PBEsol gives a (110)-oriented surface of K3ReH6 (space group #225) (slab thickness = 9.0 Å) a distance between the film's outermost nuclei of 6.652 Å and a shortest distance between two atoms of 1.674 Å. HSE12 gives a (100)-oriented surface of CoI2O6 (space group #4) (slab thickness = 10.8 Å) a theoretical band gap of 4.44 eV. Experimentally, bulk CoI2O6 (P21) has a band gap of 3.7 eV (powder, optical absorption edge). HISS predicts that a (110)-oriented surface of HfTi3C2N2 (space group #99) (slab thickness = 6.5 Å) has a work function of 3.14 eV. HSE06 predicts that a (100)-oriented surface of RhGa3 (space group #136) (slab thickness = 16.2 Å) has a theoretical band gap of 0.00 eV.